Computed values

DFT (r2SCAN) run on K4Te2(CO3) (Pmmn) finished: V/N = 25.9 Å³/atom
DFT (r2SCAN) run on Ag2MnGaTe4 (P222_1) finished: V/N = 30.8 Å³/atom
DFT (r2SCAN) run on BaNi2MnO6 (P312) finished: V/N = 13.0 Å³/atom
DFT (r2SCAN) run on Ti2NiSb6 (I4/m) finished: V/N = 21.2 Å³/atom
r2SCAN+rVV10 run on CsLuHf2O6 (P-1) finished: V/N = 17.2 Å³/atom
DFT (r2SCAN) run on CsK2AuO2 (Pnnm) finished: V/N = 24.6 Å³/atom; vs experiment: CsK2AuO2 (Pnma): volume 23.91 Å³/atom (diffraction)
DFT (r2SCAN) run on CrFe2Co2B5 (P2_1/m) finished: V/N = 8.0 Å³/atom
HSEsol run on AgAlSi2P4 (I-4) finished: V/N = 19.2 Å³/atom
DFT (r2SCAN) run on CrGe (C2/m) finished: V/N = 15.3 Å³/atom
DFT (r2SCAN) run on V(HF2)F2 (C2/c) finished: V/N = 12.4 Å³/atom
DFT (r2SCAN) run on NaNbO3 (R32) finished: V/N = 12.6 Å³/atom; vs experiment: NaNbO3 (Pbcm): volume 11.89 Å³/atom (diffraction)
r2SCAN+rVV10 run on Hg3TiS2F6 (P-3m1) finished: V/N = 18.3 Å³/atom
r2SCAN+rVV10 run on KHSeO3 (P-1) finished: V/N = 14.3 Å³/atom
DFT (r2SCAN) run on La4Mg2CuCd (P4/mmm) finished: V/N = 29.3 Å³/atom
DFT (r2SCAN) run on Rb2NaPrAs2 (P-4m2) finished: V/N = 34.2 Å³/atom
HSEsol run on Sc4OsBrCl3 (P-1) finished: V/N = 21.9 Å³/atom
DFT (r2SCAN) run on Li2GeF6 (P-31m) finished: V/N = 9.6 Å³/atom; vs experiment: Li2GeF6 (P321): volume 10.48 Å³/atom (diffraction)
DFT (r2SCAN) run on CaFe2S4 (I422) finished: V/N = 21.3 Å³/atom
DFT (PBE) run on Fe7BC2 (Cmc2_1) finished: V/N = 9.2 Å³/atom
DFT (PBE) run on BeF2 (F-43m) finished: V/N = 21.9 Å³/atom; vs experiment: BeF2 (P6222): volume 12.43 Å³/atom (diffraction)
DFT (r2SCAN) run on Li5Ir2Ga2 (P-3m1) finished: V/N = 13.8 Å³/atom
r2SCAN+D4 run on As4S7 (P2_1) finished: V/N = 29.7 Å³/atom
DFT (r2SCAN) run on Th3Rh2HgPb3 (P63mc), no spin finished: V/N = 27.2 Å³/atom
r2SCAN+rVV10 run on Lu3Ag3Sn2Se8 (R-3m) finished: V/N = 23.9 Å³/atom
DFT (PBE) run on K3Cr4O8 (R-3m) finished: V/N = 12.8 Å³/atom
DFT (PBE) run on half-Heusler LuNiSb (F-43m) finished: V/N = 20.6 Å³/atom; vs experiment: volume 20.04 Å³/atom (diffraction)
DFT (r2SCAN) run on BaLaCu4O8 (Pmmm) finished: V/N = 14.6 Å³/atom
HSEsol run on Na2Be2AsP (Pmma) finished: V/N = 16.2 Å³/atom
DFT (r2SCAN) run on FeAuO2 (R-3m) finished: V/N = 12.4 Å³/atom
r2SCAN+rVV10 run on Li4AgI5 (I-4) finished: V/N = 32.4 Å³/atom
r2SCAN+rVV10 run on TlHg3O2F3 (C2/c) finished: V/N = 16.4 Å³/atom
r2SCAN+rVV10 run on Rb3Mo2Br9 (R3m) finished: V/N = 30.9 Å³/atom; vs experiment: Rb3Mo2Br9 (P63/mmc): volume 31.38 Å³/atom (diffraction)